First-principles data

With DFT-PBE, we obtain for Ge3C(11-20) surface [P-6m2, No. 187] (t_film = 9.1 Å) an E_vac − E_VBM of 4.34 eV.
With PW91, we obtain for WMo(010) surface [Cmmm, No. 65] (t_film = 9.0 Å) a work function of 4.74 eV.
Experiment gives MgZn2O3 (alloy, P63mc) a band gap of 3.99 eV (film, optical transmission). With DFT-PBE, we obtain for MgZn2O3 [Cm] a calculated width of the largest electronic gap close to E_F of 1.405 eV and a calculated E_LUMO − E_HOMO of 1.405 eV.
With DFT (LDA), we obtain for the (001) surface of rutile WO2 [P42/mnm] (8.0 Å film) a mean density of states in a window of roughly ±0.2 eV centred on E_F of 0.472 states/eV per atom.
With DFT-PBE, we obtain for HfZrSe4(010) surface [P21/m, No. 11] (t_film = 5.9 Å) a calculated direct gap E_g,dir of 0.606 eV.
With DFT-PBEsol, we obtain for AuCd(11-20) surface [P-6m2, No. 187] (t_film = 9.1 Å) a work function of 4.34 eV.
With PET-MAD-S 1.6 (machine-learned potential), we obtain for Ti6MoWC2N2 [C2] an E_form of -0.97 eV per atom.
Calculations on Li4NiPdAs4 [C2/m, No. 12] with DFT-PBEsol yield an E_form of -0.47 eV per atom.
Calculations on TaVN [P4/nmm, No. 129] with DFT (LDA) yield a mean density of states in a window of roughly ±0.4 eV centred on E_F of 0.500 states/eV per atom.
With DFT-r2SCAN, we obtain for the (010) surface of AlH3 [Pnnm] (3.7 Å film) an E_vac − E_VBM of 6.52 eV.
Calculations on Sc_V in a sheet of vanadium tetrafluoride (VF4) (1 out of 4) with DFT-PBEsol yield a work function of 7.80 eV.
Calculations on LiNCO [Cm] with DFT-PBE yield a static dielectric constant of 11.1.
With DFT (LDA), we obtain for Te_Br in SiPBr [Ima2, No. 46] (1 out of 10) (remark: doubtful: it includes the strain energy of another functional's geometry) a substitution energy of 1.22 eV.
With DFT-PBE, we obtain for Li_Sn in tin carbide (SnC) [Fm-3m, No. 225] (1 out of 16) (remark: doubtful) a mean density of states in a window of roughly ±0.4 eV centred on E_F of 0.428 states/eV per atom.
Calculations on La2BiO2 [I4/mmm] with DFT-PBEsol yield a calculated band-gap energy of 0.00 eV.
Calculations on Li_Ag in silver (Ag) (1 out of 27) with DFT-PBEsol (remark: doubtful) yield a substitution energy of -0.55 eV.
Experimentally, AlN (P63mc) has an ionisation energy of 9.5 eV (air-exposed epitaxial film, unchanged after sputter and anneal, synchrotron ARUPS). Calculations on the (110) surface of aluminum nitride (AlN) [F-43m, No. 216] (t_film = 9.3 Å) with DFT-r2SCAN yield an E_vac − E_VBM of 5.90 eV.
With DFT-PBEsol, we obtain for GePb3C3Sn [P3m1, No. 156] an average volume per atom of 20.7 Å³/atom.
Calculations on neutral Vac_Te in Ge2STe [Cm, No. 8] (supercell size: 36 atoms, reference: pure elements) with DFT-PBE (remark: doubtful) yield a defect formation energy of 2.04 eV.
With DFT-PBEsol, we obtain for the (110) surface of rock-salt ZnO [Fm-3m] (6.0 Å film) a surface energy σ of 1.54 J m⁻².
With PBE+D3(BJ), we obtain for a neutral Si interstitial in GeSiCSn [Pm] (24-atom cell, from the pure elements) (remark: doubtful: it includes the strain energy of another functional's geometry) a defect formation energy of 3.69 eV.
With DFT-r2SCAN, we obtain for As_C (next to 1 Si) in HfSiC2 [P3m1, No. 156] (1 out of 16) a substitution energy of 3.11 eV.
When the (001) surface of Nb (Im-3m) is measured, the work function is 4.02 eV (bcc, single crystal, (001) face). With r2SCAN+SOC, we obtain for the (001) surface of niobium (Nb) (t_film = 8.2 Å) a work function of 3.54 eV.
Calculations on neutral S_Hf (next to 3 Se and 3 Te) in Hf2SSe2Te [P3m1, No. 156] (24-atom supercell) with r2SCAN+D3(BJ) yield a mean density of states in a window of roughly ±0.4 eV centred on E_F of 0.115 states/eV per atom.
In the lab, bulk Li3Bi (Fm-3m) shows a band gap of 0.7 eV (thermal gap). Calculations on the (0001) surface of lithium bismuthide (Li3Bi) [P63/mmc, No. 194] (t_film = 12.7 Å) with SCAN yield a calculated band-gap energy of 0.93 eV.
With DFT-PBE, we obtain for Cu3Al2(001) surface [C2/m, No. 12] (t_film = 8.6 Å) an average nearest-neighbor distance of 2.503 Å, a separation of the film's two opposite outermost atomic planes of 7.205 Å and a closest atom–atom distance of 2.475 Å.
When the (110) surface of GaP (F-43m) is measured, the ionisation energy is 5.95 eV ((110) face). Calculations on the (110) surface of gallium phosphide (GaP) (t_film = 15.6 Å) with DFT-r2SCAN yield an E_vac − E_VBM of 5.59 eV.
Calculations on a neutral Se vacancy (site 1 of 4) in MgZn4SSe4 [R3m] (30-atom cell, from the pure elements) with DFT (LDA) (remark: doubtful: it includes the strain energy of another functional's geometry) yield a defect formation energy of 3.57 eV.
With PBE+D3(BJ), we obtain for C substituting for P in In2PSb [R3m] (25% C) a mean density of states in a window of roughly ±0.4 eV centred on E_F of 0.171 states/eV per atom.
Calculations on HfTaTe4 [P2/m] with DFT (LDA) yield a mean density of states in a window of roughly ±0.2 eV centred on E_F of 0.509 states/eV per atom.
With DFT-PBE, we obtain for the (100) surface of InAlN2 [Pna21] (8.6 Å film) an E_vac − E_VBM of 5.24 eV.
Calculations on Au_Zn in HgZnTe2 [R3m, No. 160] (1 out of 7) with DFT-PBEsol yield a substitution energy of 1.08 eV.